{"formula": "hexagonal Mn2InSb", "sg": "#187", "xc": "SevenNet-l3i5 (machine-learned potential)", "K_0 [GPa]": 80}
{"formula": "cubic cadmium monoxide", "sg": "#216", "xc": "AM05", "K_0 [GPa]": 100, "experiment": "CdO (Fm-3m): bulk modulus = 140 GPa"}
{"formula": "cubic TiAgAl2", "sg": "#225", "xc": "PBE", "K_0 [GPa]": 95}
{"formula": "trigonal CdZn2S3", "sg": "#156", "xc": "PBEsol", "K_0 [GPa]": 71}
{"formula": "PdFe", "sg": "P-6m2", "xc": "PBEsol", "K_0 [GPa]": 193}
{"formula": "tetragonal Rb6BiAs", "sg": "#123", "xc": "MACE-MPA-0 (machine-learned potential)", "K_0 [GPa]": 13}
{"formula": "hexagonal indium(II) telluride", "sg": "#194", "xc": "rev-vdW-DF2", "K_0 [GPa]": 21, "experiment": "InTe (I4/mcm): bulk modulus = 28.7 GPa (high-pressure diffraction)"}
{"formula": "orthorhombic Gd2TiN3", "sg": "#71", "xc": "SevenNet-0 (machine-learned potential)", "K_0 [GPa]": 161}
{"formula": "tetragonal InB2P2As", "sg": "#119", "xc": "PET-OMat-S (machine-learned potential)", "K_0 [GPa]": 104}
{"formula": "L12 TaIr3", "xc": "vdW-DF-cx", "K_0 [GPa]": 360}
{"formula": "HfNbC2", "sg": "P4/mmm", "xc": "RPBE", "K_0 [GPa]": 262}
{"formula": "tetragonal In4PAsSb2", "sg": "#82", "xc": "PET-OMat-S (machine-learned potential)", "K_0 [GPa]": 43}
{"formula": "monoclinic Ti3PtAl4", "sg": "#6", "xc": "PET-OMAD-S (machine-learned potential)", "K_0 [GPa]": 124}
{"formula": "tetragonal lithium scandium oxide", "sg": "#92", "xc": "PBEsol", "K_0 [GPa]": 69}
{"formula": "monoclinic Sn9C", "sg": "#8", "xc": "PET-OMAD-S (machine-learned potential)", "K_0 [GPa]": 48}
{"formula": "marcasite-type ruthenium diantimonide", "sg": "#58", "xc": "PET-MAD-S 1.6+D3(BJ) (machine-learned potential)", "K_0 [GPa]": 120}
{"formula": "tetragonal ordered InP0.5Sb0.5", "sg": "#115", "xc": "PBEsol", "K_0 [GPa]": 52}
{"formula": "cubic NiTi2", "sg": "#225", "xc": "optB86b-vdW", "K_0 [GPa]": 126}
{"formula": "hexagonal ZrMoN2", "sg": "#187", "xc": "PET-MAD-S 1.6 (machine-learned potential)", "K_0 [GPa]": 217}
{"formula": "hexagonal CsLiS", "sg": "#194", "xc": "PBE", "K_0 [GPa]": 24}
{"formula": "trigonal ZrWC", "sg": "#156", "xc": "PET-OMat-S (machine-learned potential)", "K_0 [GPa]": 205}
{"formula": "cubic YNiBi", "sg": "#216", "case": "in the YPtBi lattice", "xc": "PBEsol", "K_0 [GPa]": 51}
{"formula": "cristobalite-type aluminium orthophosphate", "sg": "#82", "xc": "PBE", "K_0 [GPa]": 20, "experiment": "AlPO4 (berlinite, P3121): bulk modulus = 36 GPa (single crystal, isothermal, K' assumed 4, diamond anvil cell XRD)"}
{"formula": "rhombohedral ordered Sn0.2Si0.3Ge0.5", "sg": "#160", "xc": "GFN1-xTB (tight binding)", "K_0 [GPa]": 68}